Relaxed structures from a DFT study of interstitial Ru in Sb2S3 (Pnma)

They can include metastable forms and reference structures, such as a clean host or a free molecule. Learned potentials proposed many of the starting structures, and made any amorphous part.

A periodic cell (RuS72Sb48, charge +6), relaxed in r2SCAN+rVV10:
121
Lattice="0 11.4668 -11.2231 0 -11.4668 -11.2231 -11.522 0 -11.2231" pbc="T T T"
Sb -11.355 3.036 -29.448
Sb -9.619 -1.154 -28.144
Sb -11.385 -4.611 -27.289
S -7.612 1.377 -27.056
S -11.474 1.641 -27.053
S -7.66 -2.35 -26.257
Sb -9.506 2.575 -25.797
S -9.512 -5.286 -25.514
S -9.746 6.24 -25.519
S -9.507 0.537 -24.277
S -5.681 0.583 -24.219
Sb -9.486 -3.206 -24.081
Sb -5.719 -3.178 -24.033
S -11.465 -7.993 -23.643
S -7.649 3.487 -23.444
S -7.586 -4.296 -22.756
S -7.808 7.232 -22.793
S -11.453 -4.233 -22.705
Sb -3.78 1.221 -22.583
Sb -11.465 1.113 -22.527
Sb -7.652 1.158 -22.466
Sb -6.025 4.494 -21.798
Sb -9.489 -6.896 -21.705
Sb -9.709 4.6 -21.624
S -9.686 10.044 -21.455
S -9.54 -1.439 -21.417
S -5.71 -1.429 -21.422
S -1.956 -1.421 -21.381
S -9.613 -9.164 -20.761
S -9.658 2.264 -20.81
S -5.761 2.304 -20.745
S -1.96 2.443 -20.611
Sb -3.832 -2.654 -20.255
Sb -7.735 8.892 -20.27
Sb -7.646 -2.574 -20.244
Sb -11.505 -2.541 -20.151
S -7.625 -6.293 -19.966
S -7.814 5.204 -19.988
S -3.812 -6.288 -19.946
S -11.354 -6.239 -19.748
S -7.595 -0.602 -18.603
S -3.855 -0.642 -18.562
S -0.024 -0.552 -18.588
S -11.421 -0.515 -18.604
S -7.829 10.877 -18.588
Sb -7.586 -8.349 -18.423
Sb -7.714 3.139 -18.448
Sb -4.011 2.599 -18.048
S -2.109 4.318 -17.859
S -5.795 8.039 -17.882
S -1.905 -3.505 -17.788
S -5.762 -3.572 -17.735
S -9.507 -3.498 -17.735
S -9.719 7.929 -17.678
S -5.737 4.293 -17.384
S -5.695 -7.208 -17.191
S -1.9 -7.23 -17.157
S -9.627 4.281 -17.181
S -9.41 -7.212 -17.101
Sb -9.635 -1.163 -16.933
Sb -5.747 -1.219 -16.864
Sb -1.979 -1.236 -16.854
Sb -5.78 10.273 -16.831
Sb -3.987 -4.557 -16.172
Sb -3.844 6.919 -16.143
Sb -7.808 -4.673 -15.971
Sb -7.6 6.851 -16.009
S -3.839 -10.061 -15.854
S -11.493 1.398 -15.873
S -7.692 1.447 -15.85
S -3.893 1.484 -15.784
S -3.834 9.198 -15.165
S -3.817 -2.387 -15.023
S -0.122 -2.459 -14.802
S -7.615 -2.415 -14.845
Sb -5.736 -8.903 -14.668
Sb -1.902 -8.945 -14.691
Sb -9.593 2.56 -14.649
Sb -5.849 2.561 -14.459
S -1.964 6.239 -14.37
S -5.76 -5.337 -14.268
S -5.671 6.24 -14.33
Sb -1.844 2.689 -14.218
S -1.963 -5.452 -13.95
S -1.905 -10.941 -13.06
S -1.919 0.502 -13.098
Sb -5.972 -3.211 -13.04
S -5.805 0.508 -13.05
S -9.664 0.561 -13.012
Sb -1.759 -3.157 -12.881
Sb -9.744 -3.15 -12.759
Sb -1.95 8.241 -12.801
S -3.824 -7.964 -12.396
S -0.032 3.362 -12.389
S -3.822 3.365 -12.322
S -7.682 3.451 -12.251
Sb -1.871 -6.509 -11.673
S -0.09 7.149 -11.499
S -3.826 7.154 -11.499
Sb -0.027 -10.232 -11.313
Sb -3.843 1.124 -11.25
Sb -7.71 1.158 -11.27
S -3.719 -4.583 -11.103
Sb -5.742 4.539 -10.48
Sb -1.953 4.539 -10.434
S -5.856 -1.412 -10.157
S -1.87 -1.403 -10.126
S -5.715 2.247 -9.553
S -1.912 2.221 -9.564
S -3.568 -5.401 -9.166
Ru -1.927 -6.836 -9.025
Sb -0.046 8.909 -8.949
Sb -3.866 -2.345 -8.762
S -0.052 5.181 -8.694
S -3.903 -0.358 -7.327
Sb -3.789 3.117 -7.226
Sb -0.003 3.109 -7.176
S -1.937 -3.362 -6.699
Sb -1.925 -1.171 -5.569
Sb -0.026 -4.57 -4.878
S -0.052 -2.292 -3.929

A periodic cell (RuS72Sb48, charge +5, atomic moments summing to 2.4 μB), relaxed in r2SCAN+rVV10:
121
Lattice="0 11.4668 -11.2231 0 -11.4668 -11.2231 -11.522 0 -11.2231" pbc="T T T"
Sb -11.411 -2.502 -31.104
Sb -9.511 -1.129 -28.147
S -7.751 1.422 -27.093
S -11.516 1.445 -26.947
S -11.51 -2.255 -26.359
S -7.739 -2.277 -26.36
Sb -9.588 2.538 -25.732
S -9.647 -5.198 -25.503
S -9.574 6.268 -25.503
S -5.811 0.426 -24.549
S -9.602 0.491 -24.2
Sb -5.766 -3.181 -24.082
Sb -9.611 -3.177 -23.907
S -11.485 3.421 -23.418
S -7.581 3.356 -23.418
Sb -3.824 1.094 -23.335
S -7.661 -4.239 -22.735
S -7.668 7.119 -22.723
Sb -11.402 -10.366 -22.472
Sb -7.773 1.106 -22.464
Sb -9.693 -6.973 -21.752
Sb -9.485 4.49 -21.741
Sb -5.661 4.377 -21.577
S -9.666 -1.522 -21.358
S -5.468 -1.21 -21.367
S -9.558 9.959 -21.352
S -2.163 -1.245 -21.338
S -9.678 -9.264 -20.754
Ru -3.841 0.439 -20.846
S -9.504 2.199 -20.743
S -5.607 2.033 -20.564
S -2.055 2.038 -20.571
Sb -7.631 8.863 -20.154
S -7.776 -6.276 -19.98
S -3.834 -6.198 -19.95
Sb -3.83 -2.602 -19.982
S -7.533 5.055 -19.957
S -11.414 5.198 -19.973
Sb -7.829 -2.53 -19.869
S -3.829 5.129 -19.835
S -7.604 10.928 -18.653
S -3.84 -0.458 -18.618
S -7.671 -0.419 -18.601
S -0.004 -0.405 -18.579
Sb -11.456 3.182 -18.456
Sb -7.729 -8.283 -18.45
Sb -7.624 3.106 -18.265
Sb -0.032 3.108 -18.269
Sb -3.836 3.166 -18.174
S -9.526 -3.365 -18.06
S -9.685 8.104 -18.041
S -5.761 -3.392 -17.853
S -1.941 -3.386 -17.856
S -5.748 7.996 -17.819
S -9.649 -7.17 -17.161
S -5.812 -7.191 -17.201
S -1.859 -7.197 -17.203
S -9.533 4.293 -17.17
S -5.777 4.316 -17.039
S -1.889 4.31 -17.045
Sb -9.708 -1.124 -16.937
Sb -5.733 10.296 -16.886
Sb -5.893 -1.191 -16.712
Sb -1.805 -1.178 -16.722
Sb -3.852 6.956 -16.21
Sb -3.855 -4.543 -16.07
S -3.837 -9.948 -15.96
Sb -7.665 -4.596 -15.993
Sb -0.021 -4.588 -15.996
Sb -7.671 6.872 -15.969
S -11.435 1.419 -15.88
S -7.668 1.444 -15.731
S -3.827 1.488 -15.714
S -11.458 -2.272 -15.169
S -7.716 -2.258 -15.142
S -3.85 -2.276 -15.095
S -3.847 9.145 -15.081
Sb -5.794 -8.838 -14.78
Sb -1.872 -8.84 -14.788
Sb -9.601 2.532 -14.511
Sb -5.744 2.578 -14.428
Sb -1.916 2.581 -14.423
S -5.783 -5.222 -14.339
S -1.917 -5.217 -14.345
S -1.873 6.25 -14.322
S -5.817 6.25 -14.326
S -1.855 -11.049 -13.338
S -9.579 0.485 -12.987
S -5.738 0.513 -12.976
S -1.923 0.517 -12.97
Sb -1.924 8.287 -12.843
Sb -9.609 -3.185 -12.68
Sb -5.763 -3.194 -12.722
Sb -1.94 -3.199 -12.725
S -3.826 -8.029 -12.533
S -0.081 -8.116 -12.204
S -7.696 3.416 -12.205
S -3.832 3.452 -12.225
S -3.855 -4.383 -11.561
S -3.841 7.204 -11.589
S -0.033 -4.347 -11.504
S -0.032 7.221 -11.497
Sb -7.623 1.147 -11.21
Sb -3.831 1.186 -11.233
Sb -0.036 1.151 -11.204
Sb -5.802 4.592 -10.469
Sb -1.857 4.594 -10.46
Sb -1.989 -7.089 -10.362
S -5.735 -1.481 -10.228
S -1.974 -1.477 -10.231
S -5.774 2.324 -9.462
S -1.897 2.325 -9.455
Sb -0.08 -2.616 -8.953
Sb -3.853 -2.583 -8.931
S -0.117 -6.415 -8.737
S -3.849 -0.543 -7.43
S -0.092 -0.547 -7.439
Sb -3.835 3.2 -7.293
S -1.949 -3.474 -6.599
Sb -1.955 -1.174 -5.666
Sb -0.039 -4.603 -4.747

A periodic cell (RuS72Sb48, charge -4), relaxed in r2SCAN+rVV10:
121
Lattice="0 11.4668 -11.2231 0 -11.4668 -11.2231 -11.522 0 -11.2231" pbc="T T T"
Sb -11.259 2.333 -29.278
Sb -9.568 -1.179 -28.109
S -7.769 1.497 -26.994
S -7.695 -2.302 -26.269
S -11.502 -2.34 -26.239
Sb -9.544 2.651 -25.645
S -9.574 -5.238 -25.521
S -9.585 6.212 -25.435
Sb -9.592 -3.092 -24.303
S -5.813 0.504 -24.302
S -9.693 0.556 -24.258
Sb -5.682 -3.097 -24.015
S -11.481 -8.087 -23.677
S -7.71 3.428 -23.519
S -11.454 3.527 -23.306
S -11.509 -4.248 -22.856
S -7.726 -4.279 -22.811
S -7.673 7.186 -22.69
Sb -3.879 1.108 -22.587
Sb -11.488 -10.283 -22.545
Sb -7.678 1.203 -22.448
Sb -9.528 4.534 -21.636
S -9.632 -1.356 -21.506
S -5.59 -1.401 -21.545
Sb -5.623 4.577 -21.48
Sb -9.703 -6.803 -21.443
S -1.862 -1.414 -21.395
S -9.618 10.026 -21.332
S -1.906 2.362 -20.958
S -9.612 -9.19 -20.837
S -5.726 2.195 -20.843
S -9.475 2.288 -20.65
Sb -11.056 -3.2 -20.567
Sb -8.119 -3.09 -20.577
Sb -3.865 -2.624 -20.41
Sb -11.517 8.841 -20.19
Sb -7.686 8.925 -20.055
S -3.847 -6.246 -19.888
S -3.576 5.056 -19.939
S -11.422 5.201 -19.869
S -7.842 -6.236 -19.831
S -7.488 5.187 -19.837
Ru -1.911 3.493 -18.82
S -3.851 -0.655 -18.599
S -11.48 -0.595 -18.596
S -7.74 -0.588 -18.613
S -0.077 -0.631 -18.579
S -7.68 10.959 -18.564
Sb -11.436 3.139 -18.338
Sb -7.812 -8.268 -18.248
Sb -7.507 3.163 -18.195
Sb -4.064 2.323 -18.053
S -9.602 8.023 -17.828
S -5.753 8.034 -17.778
S -1.942 -3.555 -17.744
S -5.793 -3.517 -17.747
S -9.627 -3.45 -17.648
S -1.895 -7.199 -17.182
S -5.807 -7.15 -17.158
S -9.735 -7.176 -17.092
S -9.506 4.31 -17.13
S -5.621 4.302 -17.066
Sb -9.602 -1.042 -16.974
Sb -2.023 -1.257 -16.865
Sb -5.925 -1.187 -16.928
S -1.918 4.562 -16.776
Sb -5.575 10.294 -16.813
Sb -7.741 -4.56 -16.065
Sb -3.917 -4.598 -16.016
Sb -0.104 -4.602 -16.015
Sb -7.588 6.88 -16.038
Sb -3.738 6.878 -16.048
S -3.879 -9.969 -15.831
S -11.454 1.522 -15.793
S -7.546 1.51 -15.726
S -3.667 1.493 -15.68
S -0.131 1.525 -15.673
S -7.651 -2.339 -14.974
S -3.871 -2.342 -15.012
S -3.861 9.2 -14.995
Sb -1.926 3.09 -14.762
Sb -5.734 -8.886 -14.499
Sb -1.896 -8.89 -14.468
Sb -9.579 2.577 -14.44
Sb -5.776 2.638 -14.347
S -5.777 -5.255 -14.246
S -1.913 -5.193 -14.239
S -5.794 6.255 -14.231
S -1.951 6.317 -14.211
S -1.889 -10.99 -13.111
S -9.506 0.497 -13.04
S -5.639 0.523 -12.985
S -1.892 0.68 -12.929
Sb -1.842 8.414 -12.86
Sb -9.564 -3.199 -12.806
Sb -5.825 -3.198 -12.833
Sb -2.039 -3.017 -12.745
S -3.873 -8.095 -12.438
S -7.585 3.422 -12.327
S -3.83 3.522 -12.068
S -3.852 -4.277 -11.518
S -3.836 7.205 -11.52
S -0.007 7.233 -11.51
Sb -0.02 1.171 -11.261
Sb -3.704 1.107 -11.203
Sb -7.628 1.209 -11.237
Sb -1.946 -6.793 -10.671
Sb -5.649 4.519 -10.46
S -2.168 -1.395 -10.356
Sb -1.843 4.58 -10.369
S -5.816 -1.411 -10.108
S -5.837 2.317 -9.398
S -1.878 2.313 -9.386
Sb -3.826 -2.567 -9.055
S -0.251 -6.346 -8.729
S -3.752 -0.572 -7.362
Sb -3.872 3.16 -7.166
S -1.881 -3.491 -6.482
Sb -1.747 -1.142 -5.664
Sb -0.002 -4.565 -4.796
S -0.026 -2.294 -3.678

A periodic cell (RuS72Sb48, charge -3, atomic moments summing to 0.5 μB), relaxed in r2SCAN+rVV10:
121
Lattice="0 11.4668 -11.2231 0 -11.4668 -11.2231 -11.522 0 -11.2231" pbc="T T T"
Sb -11.276 2.313 -29.306
Sb -9.555 -1.192 -28.11
S -7.79 1.464 -27.013
S -11.513 -2.343 -26.271
S -7.679 -2.337 -26.266
Sb -9.549 2.619 -25.659
S -9.598 -5.251 -25.481
S -9.618 6.205 -25.509
S -9.706 0.526 -24.255
S -5.828 0.465 -24.306
Sb -9.537 -3.16 -24.124
Sb -5.745 -3.204 -24.083
S -11.492 -8.121 -23.723
S -7.728 3.417 -23.559
S -11.47 3.501 -23.309
S -7.671 -4.242 -22.759
S -7.707 7.169 -22.749
Sb -11.488 -10.311 -22.583
Sb -3.845 1.142 -22.592
Sb -7.672 1.2 -22.495
Sb -9.578 4.516 -21.665
Sb -5.633 4.587 -21.474
Sb -9.734 -6.803 -21.449
S -5.7 -1.456 -21.385
S -1.917 -1.482 -21.375
S -9.555 -1.41 -21.415
S -9.651 9.998 -21.377
S -1.916 2.347 -20.987
S -9.638 -9.203 -20.872
S -5.734 2.208 -20.863
S -9.49 2.286 -20.661
Sb -11.276 -2.913 -20.408
Sb -3.839 -2.658 -20.191
Sb -7.677 -2.569 -20.2
Sb -11.519 8.812 -20.173
Sb -7.714 8.923 -20.087
S -3.579 5.054 -19.957
S -3.883 -6.271 -19.911
S -7.878 -6.225 -19.852
S -11.454 5.194 -19.893
S -7.496 5.198 -19.855
Ru -1.926 3.469 -18.842
S -11.478 -0.677 -18.625
S -3.807 -0.671 -18.586
S -0.048 -0.659 -18.584
S -7.675 -0.553 -18.623
S -7.711 10.946 -18.599
Sb -11.455 3.134 -18.389
Sb -7.83 -8.266 -18.304
Sb -7.525 3.169 -18.248
Sb -4.092 2.308 -18.071
S -1.923 -3.571 -17.764
S -9.551 -3.489 -17.763
S -5.786 -3.503 -17.824
S -9.594 7.993 -17.817
S -5.794 8 -17.801
S -5.832 -7.175 -17.179
S -1.916 -7.226 -17.199
S -9.526 4.292 -17.158
S -9.751 -7.203 -17.107
S -5.612 4.271 -17.108
Sb -9.681 -1.171 -16.873
Sb -5.822 -1.225 -16.888
Sb -1.928 -1.306 -16.799
S -1.925 4.533 -16.801
Sb -5.608 10.268 -16.814
Sb -7.744 -4.607 -16.09
Sb -3.771 6.849 -16.115
Sb -7.627 6.874 -16.084
Sb -3.844 -4.654 -15.977
Sb -0.04 -4.631 -15.972
S -3.904 -10.018 -15.857
S -11.471 1.459 -15.836
S -7.557 1.468 -15.779
S -3.671 1.49 -15.698
S -0.147 1.502 -15.698
S -3.878 -2.357 -15.06
S -11.517 -2.276 -15.097
S -3.848 9.186 -15.092
S -7.655 -2.369 -15.023
Sb -1.921 3.073 -14.772
Sb -5.759 -8.934 -14.515
Sb -1.915 -8.936 -14.505
Sb -9.596 2.537 -14.498
Sb -5.798 2.598 -14.383
S -5.76 -5.289 -14.263
S -5.767 6.211 -14.29
S -1.925 6.335 -14.284
S -1.925 -5.195 -14.238
S -1.92 -11.023 -13.12
S -9.519 0.471 -13.071
S -5.652 0.501 -13.009
Sb -5.822 -3.226 -12.854
S -1.899 0.661 -12.934
Sb -9.588 -3.225 -12.832
Sb -1.911 8.346 -12.759
Sb -2.022 -2.994 -12.689
S -3.88 -8.115 -12.468
S -7.613 3.404 -12.354
S -3.863 3.505 -12.093
S -3.852 -4.284 -11.531
S -0.002 -4.178 -11.526
S -3.817 7.189 -11.532
S -0.02 7.178 -11.528
Sb -0.025 1.15 -11.26
Sb -3.732 1.101 -11.24
Sb -7.657 1.2 -11.249
Sb -1.942 -6.79 -10.679
Sb -5.711 4.505 -10.489
Sb -1.898 4.56 -10.385
S -2.156 -1.433 -10.318
S -5.84 -1.437 -10.16
S -5.868 2.307 -9.426
S -1.907 2.294 -9.399
Sb -3.893 -2.589 -9.035
S -0.289 -6.383 -8.726
S -3.817 -0.591 -7.4
Sb -3.894 3.139 -7.178
S -1.915 -3.52 -6.581
Sb -1.809 -1.2 -5.681
Sb -0.04 -4.619 -4.885

A periodic cell (RuS36Sb24, charge +4, atomic moments summing to 1.6 μB), relaxed in r2SCAN+rVV10:
61
Lattice="0 0 -11.2231 0 -11.4668 0 -11.522 0 0" pbc="T T T"
Sb -9.66 -6.914 -10.567
Sb -5.799 -6.933 -10.584
Sb -1.996 -6.835 -10.484
S -9.583 -1.448 -10.171
S -5.738 -1.452 -10.139
S -1.877 -1.395 -9.926
S -1.921 -9.379 -9.704
S -5.863 -9.258 -9.627
S -9.612 -9.229 -9.615
Sb -7.648 -2.575 -8.959
S -3.838 -6.439 -8.788
S -0.092 -6.366 -8.788
S -7.726 -6.256 -8.829
Sb -11.455 -2.576 -8.836
Sb -3.839 -2.581 -8.803
Sb -7.688 -8.273 -7.399
S -7.665 -0.526 -7.413
S -3.93 -0.52 -7.258
S -11.324 -0.532 -7.218
Sb -0.045 -8.307 -7.089
Sb -3.833 -8.377 -7.04
S -1.879 -3.403 -6.529
S -9.426 -3.502 -6.388
S -5.834 -3.487 -6.439
S -9.613 -7.164 -5.989
S -5.769 -7.162 -6.037
S -1.945 -7.126 -5.924
Sb -9.515 -1.189 -5.685
Sb -5.738 -1.178 -5.689
Sb -1.885 -1.231 -5.374
Sb -3.814 -4.539 -4.757
S -7.698 -9.731 -4.682
Sb -7.68 -4.687 -4.655
Sb -11.511 -4.545 -4.748
S -3.883 -9.938 -4.593
S -0.064 -9.902 -4.609
S -11.458 -2.232 -3.832
S -3.851 -2.222 -3.833
Ru -7.798 -0.285 -3.634
Sb -9.748 -8.658 -3.429
Sb -5.716 -8.694 -3.356
Sb -1.979 -8.833 -3.293
S -7.467 -2.551 -3.293
S -5.613 -5.275 -2.952
S -9.654 -5.249 -2.961
S -1.883 -5.147 -3.003
S -9.407 -11.033 -2.236
S -6.106 -11.038 -2.205
S -1.959 -10.972 -1.866
Sb -5.638 -3.254 -1.416
Sb -9.574 -3.205 -1.402
Sb -1.862 -3.199 -1.408
S -11.464 -8.117 -1.192
S -3.946 -8.14 -1.12
S -7.717 -7.961 -1.132
S -7.62 -4.3 -0.2
Sb -3.739 -10.34 -0.053
Sb -0.124 -10.299 -0.087
Sb -7.722 -10.188 -0.109
S -3.607 -4.368 -0.06
S -11.508 -4.296 -0.126

A periodic cell (RuS36Sb24), relaxed in r2SCAN+rVV10 with forces of up to 0.11 eV/Å left:
61
Lattice="0 0 -11.2231 0 -11.4668 0 -11.522 0 0" pbc="T T T"
Sb -3.89 -10.257 -11.161
Sb -7.717 -10.247 -11.196
Sb -0.025 -10.238 -11.194
Sb -1.848 -6.887 -10.457
Sb -9.54 -6.85 -10.426
Sb -5.694 -6.866 -10.409
S -1.606 -1.211 -10.291
S -5.9 -1.55 -10.234
S -9.659 -1.418 -10.15
Ru -3.713 -1.023 -9.615
S -9.546 -9.107 -9.413
S -5.71 -9.126 -9.423
S -1.83 -9.132 -9.427
Sb -4.434 -3.453 -9.288
Sb -0.025 -2.619 -9.01
Sb -7.827 -2.614 -8.947
S -11.463 -6.205 -8.662
S -3.746 -6.334 -8.646
S -7.617 -6.206 -8.65
S -3.907 -0.291 -7.506
S -0.039 -0.562 -7.392
S -7.732 -0.528 -7.405
Sb -11.464 -8.234 -7.164
Sb -7.636 -8.245 -7.156
Sb -3.772 -8.365 -7.077
S -2.026 -3.439 -6.664
S -9.631 -3.42 -6.564
S -5.758 -3.379 -6.624
S -9.529 -7.156 -5.868
S -5.683 -7.194 -5.864
S -1.858 -7.175 -5.864
Sb -5.785 -1.078 -5.778
Sb -2 -1.146 -5.789
Sb -9.663 -1.141 -5.634
Sb -7.752 -4.534 -4.851
Sb -3.87 -4.521 -4.901
Sb -0.048 -4.517 -4.91
S -11.505 -10.02 -4.489
S -7.645 -10.035 -4.512
S -3.822 -10.015 -4.506
S -0.064 -2.261 -3.878
S -7.692 -2.274 -3.844
S -3.866 -2.311 -3.803
Sb -5.745 -8.904 -3.282
Sb -9.579 -8.929 -3.248
Sb -1.892 -8.888 -3.23
S -9.644 -5.162 -3.122
S -5.819 -5.217 -3.113
S -1.92 -5.185 -3.133
Sb -5.827 -3.13 -1.777
Sb -1.877 -3.111 -1.754
S -9.537 -10.944 -1.732
S -5.706 -10.919 -1.681
S -1.903 -10.891 -1.698
Sb -9.626 -3.137 -1.595
S -7.638 -7.982 -0.95
S -3.796 -7.953 -0.95
S -11.472 -7.943 -0.998
S -3.83 -4.275 -0.479
S -7.72 -4.214 -0.313
S -0.011 -4.245 -0.325

A periodic cell (RuS36Sb24, charge -2), relaxed in r2SCAN+rVV10:
61
Lattice="0 0 -11.2231 0 -11.4668 0 -11.522 0 0" pbc="T T T"
Sb -3.817 -10.304 -11.138
Sb -7.429 -10.275 -10.999
Sb -9.527 -6.975 -10.473
Sb -1.881 -7.015 -10.529
Sb -5.683 -6.481 -10.523
S -5.799 -1.513 -10.245
S -9.671 -1.424 -10.134
S -1.968 -1.413 -10.137
S -5.696 -9.217 -9.515
S -1.913 -9.186 -9.41
S -9.489 -9.137 -9.31
Sb -7.664 -2.64 -8.826
Sb -3.924 -2.64 -8.847
Sb -0.041 -2.608 -8.78
S -11.504 -6.281 -8.722
S -7.636 -6.224 -8.688
S -3.803 -6.232 -8.714
S -7.703 -0.494 -7.529
S -3.916 -0.511 -7.518
S -0.059 -0.476 -7.491
Sb -11.472 -8.354 -7.358
Sb -7.614 -8.307 -7.234
Sb -3.834 -8.288 -7.166
S -9.617 -3.383 -6.818
S -5.817 -3.405 -6.789
S -1.998 -3.399 -6.792
S -9.59 -7.352 -5.93
S -1.851 -7.349 -5.901
S -5.713 -7.127 -5.916
Sb -9.628 -1.152 -5.747
Sb -5.816 -1.182 -5.7
Sb -2.019 -1.156 -5.741
Sb -7.785 -4.576 -4.751
Sb -3.817 -4.582 -4.79
S -3.978 -10 -4.658
Sb -0.039 -4.699 -4.748
S -7.654 -10.045 -4.547
S -0.039 -2.219 -4.229
S -0.019 -10.401 -4.138
S -7.744 -2.232 -4.009
S -3.897 -2.247 -4.023
Sb -2.029 -9.009 -3.268
Sb -5.8 -8.928 -3.306
Sb -9.545 -8.921 -3.198
S -5.806 -5.192 -3.139
S -9.685 -5.088 -3.102
S -1.915 -5.082 -3.128
Ru -0.041 -0.651 -2.316
S -2.283 -11.215 -2.039
S -9.411 -11.114 -1.847
S -5.735 -10.926 -1.681
Sb -5.784 -3.267 -1.315
Sb -9.923 -2.583 -1.238
Sb -1.669 -2.556 -1.245
S -11.5 -8.215 -1.091
S -7.76 -8.136 -1.028
S -3.749 -8.088 -1.028
S -0.032 -4.215 -0.259
Sb -11.336 -10.6 -0.212
S -4.004 -4.512 -0.182
S -7.511 -4.513 -0.138

A periodic cell (RuS36Sb24, charge +3, atomic moments summing to 0.8 μB), relaxed in r2SCAN+rVV10 with forces of up to 0.15 eV/Å left:
61
Lattice="0 0 -11.2231 0 -11.4668 0 -11.522 0 0" pbc="T T T"
Sb -7.735 -10.233 -10.942
Sb -9.598 -6.924 -10.357
Sb -5.776 -6.933 -10.375
Sb -1.913 -6.801 -10.277
S -1.981 -1.759 -10.342
S -9.57 -1.538 -10.202
S -5.762 -1.526 -10.199
Ru -1.857 -11.157 -9.409
S -5.733 -9.257 -9.446
S -9.667 -9.23 -9.413
Sb -3.929 -2.805 -9.014
Sb -11.416 -2.739 -9.008
S -2.028 -8.914 -8.861
Sb -7.661 -2.634 -8.91
S -7.69 -6.315 -8.615
S -11.447 -6.178 -8.567
S -3.971 -6.195 -8.566
S -0.256 -0.41 -7.856
S -3.525 -0.47 -7.838
S -7.656 -0.534 -7.434
Sb -3.918 -8.222 -7.05
Sb -7.709 -8.28 -7.028
Sb -11.504 -8.227 -7.035
S -9.702 -3.347 -6.791
S -1.876 -3.46 -6.679
S -5.667 -3.39 -6.71
Sb -1.897 -1.125 -5.876
S -1.943 -7.171 -5.812
S -9.539 -7.174 -5.721
S -5.941 -7.14 -5.671
Sb -9.464 -1.182 -5.658
Sb -5.814 -1.204 -5.635
Sb -7.574 -4.674 -4.851
Sb -11.456 -4.51 -4.918
Sb -3.766 -4.506 -4.94
S -0.037 -10.009 -4.572
S -3.914 -10.022 -4.534
S -7.73 -10.125 -4.282
S -7.663 -2.13 -4.077
S -11.459 -2.268 -3.899
S -3.812 -2.245 -3.942
Sb -1.974 -8.885 -3.391
Sb -9.679 -8.912 -3.222
Sb -5.783 -8.899 -3.215
S -1.88 -5.218 -3.193
S -5.771 -5.112 -3.151
S -9.475 -5.138 -3.149
S -1.954 -10.974 -1.872
Sb -1.856 -3.163 -1.824
S -9.82 -10.96 -1.615
S -5.642 -10.96 -1.611
Sb -9.521 -3.185 -1.509
Sb -5.755 -3.154 -1.471
S -7.722 -8.076 -0.902
S -3.731 -7.996 -0.819
S -0.166 -7.995 -0.799
S -11.463 -4.292 -0.398
S -3.806 -4.291 -0.399
S -7.622 -4.362 -0.266
Sb -3.825 -10.304 -0.089
Sb -0.159 -10.324 -0.13

A periodic cell (RuS36Sb24, charge +6), relaxed in r2SCAN+rVV10 with forces of up to 0.12 eV/Å left:
61
Lattice="0 0 -11.2231 0 -11.4668 0 -11.522 0 0" pbc="T T T"
Sb -5.706 -6.904 -10.672
Sb -9.737 -6.904 -10.591
Sb -1.965 -6.83 -10.406
S -9.694 -1.409 -10.245
S -5.696 -1.412 -10.196
S -1.917 -1.416 -10.148
S -5.82 -9.126 -9.504
S -9.576 -9.124 -9.386
S -1.981 -9.046 -9.167
Sb -3.819 -2.671 -9.056
Sb -0.001 -2.64 -9.065
Sb -7.685 -2.469 -9.017
S -7.668 -6.164 -8.772
S -3.93 -6.127 -8.778
S -0.019 -6.133 -8.756
Sb -7.751 -8.322 -7.586
S -7.7 -0.481 -7.475
Sb -3.88 -8.172 -7.388
Sb -0.106 -8.212 -7.386
S -11.464 -0.736 -7.345
S -3.854 -0.739 -7.35
S -6.033 -3.665 -6.98
S -9.406 -3.699 -6.852
Ru -7.652 -5.338 -6.481
S -1.899 -3.636 -6.52
S -9.354 -7.016 -6.098
S -1.992 -7.201 -5.975
S -6.046 -6.987 -5.986
Sb -9.537 -1.361 -5.757
Sb -5.784 -1.356 -5.754
Sb -1.907 -1.283 -5.587
Sb -3.768 -4.647 -4.886
Sb -0.035 -4.646 -4.888
S -3.937 -10.044 -4.67
S -0.047 -10.039 -4.693
S -7.731 -10.1 -4.581
Sb -7.667 -4.693 -4.038
S -11.444 -2.402 -3.923
S -3.936 -2.387 -3.948
Sb -1.988 -8.902 -3.569
S -7.661 -2.337 -3.622
Sb -9.647 -8.969 -3.396
Sb -5.836 -8.961 -3.363
S -1.94 -5.242 -3.173
S -9.634 -5.346 -2.778
S -5.69 -5.337 -2.787
S -1.958 -10.942 -1.866
S -9.686 -10.968 -1.818
S -5.759 -10.978 -1.788
Sb -1.922 -3.14 -1.625
Sb -9.631 -3.085 -1.471
Sb -5.735 -3.09 -1.456
S -7.739 -8.043 -1.056
S -3.834 -8.023 -0.966
S -0.062 -8.011 -0.907
S -3.754 -4.287 -0.318
S -0.084 -4.302 -0.347
Sb -3.879 -10.36 -0.169
Sb -0.064 -10.394 -0.221
S -7.681 -4.172 -0.19
Sb -7.707 -10.275 -0.046
